Simulation summary

| compound | symmetry | system | measured | method | result |
|---|---|---|---|---|---|
| β-Zr2N2S | - | uniaxial strain ε = -1.5% along [1-100] | - | LDA | lowest optical phonon at the zone centre (negative if imaginary) 74.41 cm⁻¹; mean electronic relative permittivity 9.840; long-wavelength refractive index (mean over directions) 3.137 |
| Sc4AlN5 | C2/m | - | - | PET-MAD-S 1.6 (machine-learned potential) | lowest optical phonon at the zone centre (negative if imaginary) 212.4 cm⁻¹ |
| spinel ZnAl2Se4 | - | - | - | GGA-PBE | lowest optical phonon at the zone centre (negative if imaginary) 88.06 cm⁻¹ |
| HfZrCrN3 | I4mm | - | - | MACE-MPA-0 (machine-learned potential) | lowest optical phonon at the zone centre (negative if imaginary) 113.0 cm⁻¹ |
| Pb2ZrTiO6 | Amm2 | - | - | SevenNet-l3i5+D3(BJ) (machine-learned potential) | lowest optical phonon at the zone centre (negative if imaginary) 18.68 cm⁻¹ |
| 1T-HfS2 | - | (0001) plane strained biaxially by -3% | - | PBE+D3(BJ) | lowest optical phonon at the zone centre (negative if imaginary) 158.1 cm⁻¹ |
| Cs2PtC2 | P-3m1 | - | - | GGA-PBE | lowest optical phonon at the zone centre (negative if imaginary) 25.11 cm⁻¹ |
| Al3In | Pm-3m | +1.5% biaxial strain parallel to (111), zero out-of-plane strain | - | GGA-PBE | lowest optical phonon at the zone centre (negative if imaginary) 62.82 cm⁻¹ |
| GaAlBi2 | Pmc21 | - | - | MACE-MPA-0 (machine-learned potential) | lowest optical phonon at the zone centre (negative if imaginary) 37.98 cm⁻¹ |
| LiMgN | Pnma | - | - | GGA-PBEsol | lowest optical phonon at the zone centre (negative if imaginary) 164.1 cm⁻¹; mean electronic relative permittivity 5.072 |
| YAlO3 | I4/mcm | - | YAlO3 (Pnma): size of the birefringence 0.017 (single crystal, at 589 nm); YAlO3 (orthorhombic distorted perovskite (Pbnm), Pnma): electronic permittivity 3.7 (single crystal, along c, 300 K, spectroscopic ellipsometry); YAlO3 (perovskite): refractive index 1.94 (emission peak 347 nm) | GGA-PBEsol | lowest optical phonon at the zone centre (negative if imaginary) -171.0 cm⁻¹; mean electronic relative permittivity 4.369; long-wavelength refractive index (mean over directions) 2.090; birefringence (extraordinary less ordinary index) 0.108 |
| B2 ScRu | Pm-3m | (001) plane strained biaxially by +1.5% | - | r²SCAN | lowest optical phonon at the zone centre (negative if imaginary) 208.4 cm⁻¹ |
| CdZnO2 | P-4m2 | (001) plane strained biaxially by +2.4% | - | GGA-PBEsol | lowest optical phonon at the zone centre (negative if imaginary) 99.96 cm⁻¹ |
| Cd2AsCl | R3m | - | - | PBE+D3(BJ) | lowest optical phonon at the zone centre (negative if imaginary) 27.13 cm⁻¹ |
| W3NbS8 | P-6m2 | - | - | GFN1-xTB (tight binding) | lowest optical phonon at the zone centre (negative if imaginary) 12.26 cm⁻¹ |
| InAlAsSb | R3m | -3.6% biaxial strain in the (0001) plane, other dimensions held | - | PET-OMAD-S (machine-learned potential) | lowest optical phonon at the zone centre (negative if imaginary) 35.06 cm⁻¹ |
| Mg3SbBi | P3m1 | (0001) plane strained biaxially by +0.8% | - | MACE-MPA-0 (machine-learned potential) | lowest optical phonon at the zone centre (negative if imaginary) 54.58 cm⁻¹ |
| K5CuSb2 | R-3m | (0001) plane strained biaxially by +2.4% | - | GGA-PBEsol | lowest optical phonon at the zone centre (negative if imaginary) 32.93 cm⁻¹ |
| HfSSe | P3m1 | - | - | PBE+D3(BJ) | lowest optical phonon at the zone centre (negative if imaginary) 108.5 cm⁻¹ |
| LaSbFe2O6 | R3 | - | - | PET-OMat-S (machine-learned potential) | lowest optical phonon at the zone centre (negative if imaginary) 63.10 cm⁻¹ |
| matlockite-type SrFCl | - | uniaxial strain ε = +1.5% along [100] | unstrained SrFCl (P4/nmm): electronic permittivity 2.645 (along c), refractive index 1.627 (at 589 nm, least principal value) | GGA-PBEsol | lowest optical phonon at the zone centre (negative if imaginary) 103.4 cm⁻¹; mean electronic relative permittivity 2.983; long-wavelength refractive index (mean over directions) 1.727 |
| Ni5Li4Ga | P4/m | - | - | PET-OMat-S (machine-learned potential) | lowest optical phonon at the zone centre (negative if imaginary) 81.97 cm⁻¹ |
| LiZnPS4 | I-4 | - | - | PET-MAD-S 1.6 (machine-learned potential) | lowest optical phonon at the zone centre (negative if imaginary) 91.18 cm⁻¹ |
| Hg2SSe | P3m1 | - | - | PET-OMat-S (machine-learned potential) | lowest optical phonon at the zone centre (negative if imaginary) 23.82 cm⁻¹ |
| HfZr4CN4 | Imm2 | - | - | PET-OMAD-S (machine-learned potential) | lowest optical phonon at the zone centre (negative if imaginary) 112.1 cm⁻¹ |
| MnSnO4 | Cmmm | - | - | GGA-PBE | lowest optical phonon at the zone centre (negative if imaginary) 88.56 cm⁻¹ |
| Li3SbTe3S | R3m | - | - | SevenNet-l3i5 (machine-learned potential) | lowest optical phonon at the zone centre (negative if imaginary) 44.69 cm⁻¹ |
| LuBiAl2O6 | P4/mmm | - | - | SevenNet-0 (machine-learned potential) | lowest optical phonon at the zone centre (negative if imaginary) -155.8 cm⁻¹ |
| PdNiZn2 | Pmmm | +2.4% shear strain between [100] and [001] | - | PET-OMat-S (machine-learned potential) | lowest optical phonon at the zone centre (negative if imaginary) 123.6 cm⁻¹ |
| Ag3SCl | R3 | - | - | GGA-PBEsol | lowest optical phonon at the zone centre (negative if imaginary) 57.56 cm⁻¹ |
| BaCaSn2O6 | P4/mmm | - | - | SevenNet-l3i5 (machine-learned potential) | lowest optical phonon at the zone centre (negative if imaginary) -127.4 cm⁻¹ |
| trigonal Te | P3121 | +1.5% biaxial strain in the (0001) plane, other dimensions held | - | PBEsol+D3 | lowest optical phonon at the zone centre (negative if imaginary) 84.66 cm⁻¹ |